Calculations on the trigonal Al3As2P(11-20) surface [P3m1] (slab thickness = 4.0 Å) with PBE0@PBE yield a calculated energy band gap of 3.5 eV.

Calculations on the (0001) surface of Na3As-type Rb3As [P63/mmc] (21.8 Å film) with r2SCAN yield a surface energy per unit area of 0.2 J m-2.

Experiment gives ZnSiO3 (phase not stated) a formation enthalpy of -1260 kJ/mol (298 K). With AM05, we obtain for ZnSiO3 [C2/m] (remark: doubtful: it includes the strain energy of another functional's geometry) an E_form of -2.1 eV per atom.

With PET-OMat-S (machine-learned potential), we obtain for rhombohedral AsGePZn [R3m] a G_VRH of 22.97 GPa, a Young's modulus (Voigt–Reuss–Hill average) of 61.05 GPa, an elastic constant C11 of 91.18 GPa, an elastic constant C12 of 57.82 GPa, an elastic constant C13 of 31.79 GPa and an elastic constant C33 of 110.9 GPa.

Calculations on a sheet of 2H-NbS2 [P6_3/mmc] (2-layer) with PBE+SOC yield a vacuum work function of 6.1 eV.

Calculations on the orthorhombic ordered Zr1.5Ti0.5N(010) surface [Amm2] (slab thickness = 11.5 Å) with PBE yield a vacuum work function of 3.4 eV.

With PET-MAD-S 1.6 (machine-learned potential), we obtain for an I dopant on a Te site in trigonal Te2Zr [P-3m1] (biaxial ε_∥ = -0.75% on (0001), doping level 1/18) (remark: doubtful: it includes the strain energy of another functional's geometry) a substitution energy E_sub of -0.5 eV.

In experiments on bulk CuSbS2 (Pnma), the smallest direct gap is 1.45 eV (powder, diffuse reflectance). With r2SCAN, we obtain for the (100) surface of chalcostibite CuSbS2 [Pnma] (6.0 Å film) a calculated direct band gap of 0.314 eV.

Calculations on a neutral O interstitial in Sb4Se3Te3 [P1] (30-atom cell) with PBE yield a maximum change in position of a host atom of 0.637 Å.

As measured, CdTe (F-43m) has an electron affinity of 4.28 eV. Calculations on the CdTe(110) surface (slab thickness = 6.8 Å) with PBEsol yield an electron affinity χ of 3.7 eV.

With PBEsol, we obtain for a (0001) film of N4Si3 (about 7 Å thick, with arsenic in place of the outermost nitrogen) an electron affinity χ of 3.9 eV.

Calculations on the rhombohedral ordered Cd0.75Hg0.25Se0.25Te0.75(11-20) surface [R3m] (slab thickness = 11.3 Å) with PBE yield a valence band maximum below the vacuum level of 5.1 eV.